Simulation summary

According to DFT (PBEsol), CdGa7Al8Sb16 in P1 has a mean atomic volume of 29.1 Å³ per atom.
According to r2SCAN meta-GGA, Ti2VPt5 in Ibam has a mean atomic volume of 15.1 Å³ per atom.
According to r2SCAN meta-GGA, YFe4Si2 in Pnnm has a mean atomic volume of 14.2 Å³ per atom.
At the r2SCAN meta-GGA level, PbAu3O6 in R-3 shows a mean atomic volume of 16.6 Å³ per atom.
According to r2SCAN meta-GGA, Sm2AlGe3 in Pnma has a mean atomic volume of 22.0 Å³ per atom.
According to r2SCAN meta-GGA, NbB3 in C2/c has a mean atomic volume of 8.7 Å³ per atom.
According to r2SCAN meta-GGA, Hf4C3O in Cmmm has a mean atomic volume of 12.3 Å³ per atom.
Experimentally, ZrSiO4 (I41/amd) has a volume of 10.94 Å³/atom (diffraction). At the r²SCAN+rVV10 level, zircon (ZrSiO4) shows a mean atomic volume of 10.9 Å³ per atom.